As measured, Cd0.5Zn0.5S0.5Se0.5 (wurtzite, P63mc) has a band gap of 2.43 eV (film, 300 K, optical transmission).
Task: estimate the GGA-PBEsol result for CdZnSSe (space group P3m1).
Answer: calculated band gap Eg 0.57 eV

Task: estimate the GGA-PBEsol result for TiRhIrAl (space group P4mm) (same cell size and shape as TiRhCoAl).
Answer: calculated band gap Eg 0.00 eV

Experiment gives GaAl2N3 (alloy, P63mc) a band gap of 4.87 eV (film, optical transmittance and reflectance).
Q: What does HSE06@PBE give for GaAl2N3 (space group I-4m2)?
A: The calculated band gap Eg is 4.55 eV.

Task: estimate the r2SCAN+D3(BJ)-ATM result for Zr3CN (space group R3m).
Answer: calculated band gap Eg 0.00 eV

Experimentally, CdS (hexagonal, P63mc) has a band gap of 2.53 eV.
Task: estimate the HSE06@PBE result for CdS (cadmium(II) sulfide) (space group Cmc21).
Answer: calculated band gap Eg 2.11 eV

Q: What does GW (G₀W₀@PBE) give for antifluorite Li2S (space group Fm-3m) (-3% uniaxial strain along [111], other dimensions held)?
A: The calculated band gap Eg is 4.98 eV.

As measured, ZnTe (F-43m) at ambient pressure has a band gap of 2.26 eV (298 K).
Task: estimate the PBE0@PBE result for ZnTe (zinc telluride) (space group F-43m) (at 2 GPa).
Answer: calculated band gap Eg 3.12 eV

Q: What does GGA-PBEsol give for ordered Sc0.25Al0.75N (space group P3m1)?
A: The calculated band gap Eg is 2.98 eV.